DFT results

cubic PoO2 (Fm-3m), (3 1 1)-oriented surface; r²SCAN+rVV10 (remark: perhaps lowered by a distortion); surface energy γ 0.81 J m⁻²
tetragonal hafnium silicide (Hf2Si) (I4/mcm); DFT-r2SCAN; mass density 11.50 g/cm^3; energy relative to the most stable decomposition products -77 meV/atom; density of states at the Fermi energy 0.38 per eV per atom; vs expt.: density = 11.7 g/cm³ (tetragonal, calculated from lattice constants)
Ga2TeS2 (I41md); r²SCAN+rVV10, for one domain at 0 K; magnitude of the longitudinal piezoelectric coefficient d_33 along c 2.6 pC/N
monoclinic copper platinum selenide (CuPt2Se4) (P2/m), temperature: 300, mass of: Cu, mass: 200.0; Boltzmann equation in r²SCAN+rVV10, with Cu's mass set to 200; mean relative phonon linewidth at room temperature (BTE, r2SCAN, one element's mass changed) 1.23 %; share of κ_lat due to interband phonon tunnelling at room temperature (r2SCAN, Boltzmann equation, mass substitution on one element) 2.66 %; 4-phonon to total scattering rate ratio τ_4ph⁻¹/τ_tot⁻¹ for heat-carrying modes with one element's mass rescaled (phonon BTE, r2SCAN, 300 K) 8.1 %; Λ_50 at room temperature (phonon BTE, r2SCAN, mass of one element changed) 131.7 nm
rhombohedral SrTeO3 (R-3); DFT-r2SCAN; mean atomic volume 20.0 Å³/atom; vs expt.: SrTeO3 (C2): volume = 17.89 Å³/atom (295 K, diffraction)
orthorhombic palladium selenide (Pd2Se3) (Pbcn); r²SCAN+rVV10; mean atomic volume 19.5 Å³/atom
chalcopyrite CuBS2; DFT-r2SCAN; largest principal value of the r2SCAN BTE lattice thermal conductivity tensor at room temperature 12.80 W/m-K
cubic Pd2NbAl intermetallic (Fm-3m); DFT-r2SCAN; spin polarization of the current (negative for minority spin) 0.00 %; minimum directional plasma frequency 4.11 eV; highest Drude plasma frequency along any direction 4.11 eV; bulk resistivity times mean free path, ρ_0λ 12.7 10⁻¹⁶ Ω m²; ρ × λ (best axis) 12.7 10⁻¹⁶ Ω m²; highest ρλ among the transport axes 12.7 10⁻¹⁶ Ω m²
Sr2PdCd3 (Cm); DFT-r2SCAN; net magnetic moment μ 0.00 Bohr magnetons per atom
C15 HfW2, (3 1 1)-oriented surface; DFT-r2SCAN; vacuum work function 4.02 eV
monoclinic Ag2MgGeO4 (Pc), no spin; DFT-r2SCAN; mass density 5.67 g/cm^3; cohesive energy 4.32 eV per atom
rhombohedral ordered Hg0.2Cd0.8Te (R3m); derived from AMSET without the carriers' screening of phonons (r²SCAN's bands fitted to HSE06's, with spin-orbit coupling), and from the phonons' Boltzmann equation (r²SCAN+rVV10); p-type zT_max at 600 K with κ_lat extrapolated from 300 K 0.427